CuPdNiGa (F-43m) by SevenNet-l3i5 (machine-learned potential) (remark: without LO-TO splitting) → ω$_{max}$(Γ) 201 cm⁻¹
chromium niobate (CrNbO$_{4}$) (No. 31) by PET-OMat-S (machine-learned potential) → bulk modulus B 92 GPa; vs observed: CrNbO4 (alloy, P42/mnm): bulk modulus 180 GPa